PBEsol predicts that a (112̄0)-oriented MgCdZn₂O₄ surface in P3m1, no. 156 (6.6 Å thin film) has an electron affinity of 4.42 eV.
PBE+D3 gives a nanosheet of monoclinic indium(II) selenide (2 monolayers) an electron affinity of 3.96 eV. Experimentally, InSe (layered, R3m) has an electron affinity of 4.45 eV (few layers).
r2SCAN predicts that a nanosheet of Mo₃Se₂STe₃ (remark: doubtful) has an electron affinity of 3.98 eV.
r2SCAN predicts that the (100) surface of ZrO2 in P42/nmc (21.7 Å film) has an electron affinity of 2.00 eV. Experiment gives ZrO2 (phase not stated) an electron affinity of 2.5 eV.
LDA predicts that a nanosheet of tetragonal tin(II) oxide (2 monolayers) has an electron affinity of 3.95 eV. In the lab, SnO (P4/nmm) shows an electron affinity of 3.8 eV (printed film about 4 nm thick, UPS).
rev-vdW-DF2 gives a nanosheet of MoSeTe in P6₃mc, no. 186 (2 monolayers) (remark: doubtful) an electron affinity of 4.96 eV.
LDA gives a (100)-oriented SnSi₂Ge₃ surface in I4̄m2, no. 119 (H-capped slab of thickness 4.1 Å) an electron affinity of 3.12 eV.
LDA gives a sheet of SnF4 in I4/mmm (3 layers) an electron affinity of 7.60 eV.
PBE+D3(BJ) gives a (010)-oriented ordered ZnS₀.₅Se₀.₅ surface in Pmc2₁, no. 26 (13.4 Å thin film) an electron affinity of 3.87 eV.
MS2 predicts that a thin (101̄0)-oriented layer of indium monoarsenide (thickness: approx. 8 Å) has an electron affinity of 4.14 eV.
r2SCAN gives the (100) surface of Sc3Al2N5 in C2/m (3.5 Å film) an electron affinity of 3.73 eV.
LDA predicts that a nanosheet of ordered WSe₁.₅S₀.₅ in Cm, no. 8 (2 monolayers) (remark: doubtful) has an electron affinity of 4.04 eV.
PBEsol+D3 predicts that a (110)-oriented zinc-blende boron monoarsenide surface (10.1 Å thin film) has an electron affinity of 4.66 eV.
PBE+D3(BJ) gives a nanosheet of Ge₂CO₂ in I4̄m2, no. 119 (3 monolayers) an electron affinity of 6.00 eV.
PBEsol predicts that the (100) surface of Ga2PAs in P-4m2 (9.8 Å film) has an electron affinity of 4.35 eV.
PBEsol gives the point defect Sn_{Sb} in a sheet of MnSb₂F₁₂ (25% Sn doping) (remark: doubtful) an electron affinity of 8.58 eV.
LDA predicts that a (112̄0)-oriented InAlNSb surface in R3m, no. 160 (3.8 Å thin film) has an electron affinity of 3.90 eV.
RPBE predicts that the (100) surface of Li2Bi2Se3S in Imm2 (14.0 Å film) has an electron affinity of 3.90 eV.
PBE predicts that a (010)-oriented BaSeS surface in Cc, no. 9 (9.9 Å thin film) has an electron affinity of 3.14 eV.
r2SCAN gives a (010)-oriented yttrium hafnate surface in C2/m, no. 12 (9.4 Å thin film) an electron affinity of 1.83 eV.
r2SCAN predicts that a (110)-oriented chalcopyrite cadmium germanium diarsenide surface in I4̄2d, no. 122 (4.2 Å thin film) has an electron affinity of 4.38 eV.
r2SCAN gives a (112̄0)-oriented ordered Ba₀.₅Sr₀.₅O surface in R3̄m, no. 166 (3.8 Å thin film) an electron affinity of 0.91 eV.
PBE+D3(BJ) predicts that a (112̄0)-oriented Cd₂AsCl surface in R3m, no. 160 (8.8 Å thin film) has an electron affinity of 4.30 eV.
PBEsol predicts that a (100)-oriented ScGaO₃ surface in C2/m, no. 12 (18.8 Å thin film) has an electron affinity of 3.00 eV.